We ran r2SCAN+rVV10 on AcGeN in P2_1/c and found that its density ρ is 8.08 g/cm³, its formation energy ΔEcp relative to the most competing phases is 85 meV/atom and its energy of cohesion is 5.15 eV atom⁻¹.
We ran r2SCAN+rVV10 on half-Heusler NaZnAs and found that its volume per atom is 19.2 Å3/atom.
When GdIr2Si in Cmcm is calculated with DFT (r2SCAN), the compression modulus is 184 GPa.
Experiment gives Na3Bi (6-layer polytype, P63/mmc) a band gap of 0.07 eV (film, 3 layers, 4.5 K, scanning tunnelling spectroscopy). We ran hybrid DFT (HSE06) on cubic Na3Bi and found that its calculated direct band gap is 0.18 eV.
When CoGeP in F-43m is calculated with DFT (r2SCAN), the density ρ is 6.56 g/cm³, the formation energy ΔEcp relative to the most competing phases is 265 meV/atom, the energy of cohesion is 4.07 eV atom⁻¹ and the DOS(EF) is 0.38 per eV per atom.
When K3Ag3As2 in R-3m is calculated with DFT (r2SCAN), the density ρ is 4.44 g/cm³, the formation energy ΔEcp relative to the most competing phases is -47 meV/atom and the energy of cohesion is 2.56 eV atom⁻¹.
In experiments on CaAu2O4 (I41/a), the volume is 12.86 Å³/atom (diffraction). We ran DFT-PBE on CaAu2O4 in I4_1/a and found that its volume per atom is 13.5 Å3/atom.
We ran r2SCAN+rVV10 on HgIBr in Pna2_1 and found that its volume per atom is 35.7 Å3/atom.
We ran DFT (r2SCAN) on Cs2LiLaBi2 in P4_2/nmc and found that its volume per atom is 43.7 Å3/atom.
We ran DFT-PBE on LaMn2B2 in I4/mmm and found that its maximum magnetic moment on an individual atom is 1.47 μB, its μ_0M_s is 0.50 T, its unsigned degree of spin polarisation at EF is 14 % and its E(lowest non-FM order) − E(FM) is 22.5 meV per magnetic atom.
We ran DFT (r2SCAN) on Ta3Co4Si2 in Cm and found that its maximum magnetic moment on an individual atom is 0.30 μB, its μ_0M_s is 0.00 T, its unsigned degree of spin polarisation at EF is 0.0 % and its E(lowest non-FM order) − E(FM) is -1 meV per magnetic atom.
We ran DFT (r2SCAN) on NiFe2S4 in Imma and found that its maximum magnetic moment on an individual atom is 3.56 μB, its μ_0M_s is 0.18 T, its unsigned degree of spin polarisation at EF is 17 % and its E(lowest non-FM order) − E(FM) is -135 meV per magnetic atom.
When NbNiB2 in Pnma is calculated with DFT-PBE, the G-modulus is 176 GPa and the Young's modulus is 434 GPa.
We ran rev-vdW-DF2 on ScIBr2 in C2/m and found that its density ρ is 4.18 g/cm³ and its formation energy ΔEcp relative to the most competing phases is 5 meV/atom.
Experimentally, HfO2 (phase not stated) has a band gap of 5.8 eV (approximate value). When anatase HfO2 in I41/amd is calculated with DFT (r2SCAN), the calculated band gap Eg is 5.02 eV.
When K3GaO3 in C2/m is calculated with r2SCAN+rVV10, the net magnetic moment μ is 0.00 μB per atom.